DFT results

1. SrAg4AsSb (R3m), Te(As) center, substituted fraction x = 1/4: PET-MAD-S 1.6 (machine-learned potential) substitutional energy -0.43 eV
2. Al2InN3 (Cmc21), neutral N vacancy (3-fold site), 48-atom cell: PBE mean outward displacement of first-shell atoms from the defect site 0.105 angstrom, maximum host-atom displacement 0.206 angstrom
3. zirconium sulfide (ZrS2) (P2_1/c), (010) facet, slab thickness = 6.3 Å: MACE-MPA-0 (machine-learned potential) surface energy 0.83 J/m²
4. InGa5As2Sb4 (P1), neutral As-on-Sb antisite (site 1 of 4), 24-atom cell, from the pure elements: PBE (remark: doubtful) defect formation enthalpy ΔHf -0.26 eV
5. Li3Ga2 (R-3m), (0001) surface, 18.4 Å film: PBEsol mean nearest-neighbor separation 2.625 angstrom, geometric slab thickness excluding atomic radii 17.06 angstrom, closest atom–atom distance 2.561 angstrom
6. double perovskite La2CrFeO6 (R-3), neutral V(O) center, 30-atom simulation cell: PBEsol total spin magnetic moment of the cell 4 μ_B, maximum local spin moment 3.467 μ_B
7. Ge2SiN4 (R3m): PBE lattice constant a 5.757 angstrom, length of lattice vector c 14.09 angstrom
8. potassium sodium hydride (KNaH2) (P4/mmm), (110) facet, slab thickness = 15.4 Å: rSCAN (remark: doubtful: it includes the strain energy of another functional's geometry) surface energy 0.09 J/m²
9. wurtzite CdSe (P63mc), (11-20) surface, 10.8 Å film: RPBE (remark: doubtful: it includes the strain energy of another functional's geometry) surface energy 0.15 J/m²
10. 2H-GaP: PBEsol+D3(BJ) mean atomic volume 20.1 A^3/atom; vs observed: GaP (F-43m): volume 20.24 Å³/atom (diffraction)
11. silver bismuth barium nitride (AgBiBa6N2) (P-6m2): PBEsol (remark: doubtful) near-Fermi-level density of states (DOS, window half-width ≈ 0.4 eV) 0.563 states/eV per atom
12. LiBSe2 (P3m1), (11-20) facet, slab thickness = 3.5 Å: PBE+D3(BJ) (remark: doubtful: it includes the strain energy of another functional's geometry) surface energy 0.03 J/m²
13. La (I4/mmm), Y(La) center, substituted fraction x = 1/36: r2SCAN substitutional energy 0.03 eV
14. ScHfSi (P63/mmc): PET-OMAD-S (machine-learned potential) E_f -0.57 eV per atom
15. niobium iridium silicide (NbIrSi) (Pnma), (001) facet, slab thickness = 10.9 Å: PET-OMAD-S (machine-learned potential) surface energy 2.89 J/m²
16. In5P3As2 (R3m), (11-20) surface, 4.2 Å film: PET-MAD-S 1.6+D3(BJ) (machine-learned potential) surface energy 0.66 J/m²
17. CuBS2 (I-42d): PBEsol E_f -0.43 eV per atom
18. titanium molybdenum nitride (TiMo7N8) (P3m1), neutral V(N) center (site 3 of 4), 32-atom simulation cell: PBE near-Fermi-level density of states (DOS, window half-width ≈ 0.4 eV) 0.430 states/eV per atom
19. molybdenum vanadium selenide (MoVSe4) (P-6m2), Bi(Mo) center, substituted fraction x = 1/4: PBEsol near-Fermi-level density of states (DOS, window half-width ≈ 0.4 eV) 0.571 states/eV per atom, near-EF spin polarization -14.16 %, total spin magnetic moment of the cell 2.856 μ_B, maximum local spin moment 0.706 μ_B
20. GeSb2Se2Te2 (R3m): r2SCAN+rVV10 mean atomic volume 28.5 A^3/atom
21. La2CdSnO6 (P21/c): PBEsol CBM effective mass 0.60 m0
22. Ru-Co-Al compound RuCo3Al4 (P4/mmm), (110) facet, slab thickness = 4.1 Å: PBEsol electron work function 4.80 eV
23. chalcopyrite AgAlSe2 (I-42d), Zn substituting for Al, 1 in 8: PBE substitutional energy 1.44 eV
24. K-In-Sn compound KInSn (F-43m), neutral K(In) center, 24-site supercell, all Δμ = 0 relative to the elemental phases: PBE defect formation enthalpy ΔHf 1.31 eV